Simulation summary

crystal & symmetry & system & theory & volume [Å³ per atom] & experiment \\
\hline
Sc$_{5}$Ge$_{3}$ & P6$_{3}$/mcm, hexagonal & -3% (0001) biaxial strain & PBEsol & 18.7 & - \\
HfPbN$_{2}$ & P4/nmm, tetragonal & - & PBEsol & 15.8 & - \\
Au$_{2}$LuYBa$_{2}$Te$_{6}$ & C2/m, monoclinic & - & PBEsol & 30.3 & - \\
Ge$_{2}$S$_{2}$TeSe & Pmc2$_{1}$, orthorhombic & - & r²SCAN+D3(BJ) & 22.9 & - \\
CoTi$_{3}$Hf$_{3}$SeS & P$\bar{6}$, hexagonal & - & HSE06 & 16.2 & - \\
SnGeSeTe & Pmmm, orthorhombic & external pressure of 4 GPa & r2SCAN & 25.5 & - \\
Ba4Mo2SO7 & C2/m & - & r2SCAN & 16.8 & - \\
calcium metaborate & I4/m, tetragonal & - & MACE-MPA-0 (machine-learned potential) & 10.5 & CaB2O4 (Pccn): volume 10.35 Å³/atom (diffraction) \\
Cu$_{2}$LiSbSe$_{4}$ & I$\bar{4}$2m, tetragonal & - & r2SCAN & 23.5 & - \\
kyanite (Al$_{2}$SiO$_{5}$) & - & +1% (001) biaxial strain & PET-MAD-S 1.6 (machine-learned potential) & 9.3 & unstrained Al2SiO5 (P-1): volume 9.17 Å³/atom (diffraction) \\
BeSnPbSe$_{3}$ & P2$_{1}$/m, monoclinic & - & SOGGA & 25.4 & - \\
Pt$_{2}$CaGeSi & P4/nmm, tetragonal & - & PBEsol & 17.8 & - \\
Co$_{2}$CrMn$_{5}$Mo$_{4}$ & C2/m, monoclinic & - & r2SCAN & 12.1 & - \\
AgSeO3 & C2/m & - & SCAN+rVV10 & 15.4 & - \\
Pb$_{2}$SeS$_{3}$ & Pmc2$_{1}$, orthorhombic & - & PBEsol & 23.7 & - \\
Mg$_{3}$BeSe$_{2}$Te$_{2}$ & Pmm2, orthorhombic & - & PBEsol & 26.8 & - \\
W$_{5}$Ta$_{4}$Cu & P4/mmm, tetragonal & - & PBEsol & 16.0 & - \\
Zn$_{3}$Pt$_{4}$Mg & I4/mmm, tetragonal & -2.4% (100) biaxial strain & PBEsol & 14.0 & - \\
ScLa$_{4}$SbSe$_{2}$ & P2/m, monoclinic & - & HSE06 & 31.0 & - \\
Ni$_{4}$Au$_{2}$Pt & Cmmm, orthorhombic & - & EAM (force field) & 13.4 & - \\
anti-rutile dititanium nitride & - & +2.4% (110) biaxial strain & PBEsol & 12.5 & unstrained Ti2N (P42/mnm): volume 12.37 Å³/atom (diffraction) \\
Al$_{6}$MnLa & P4/mmm, tetragonal & - & MACE-MPA-0 (machine-learned potential) & 19.4 & - \\
Ga$_{3}$In$_{4}$P$_{6}$Sb & R3m, rhombohedral & - & PBEsol & 24.3 & - \\
Mo$_{4}$RuNb & Cmmm, orthorhombic & - & PBEsol & 15.4 & - \\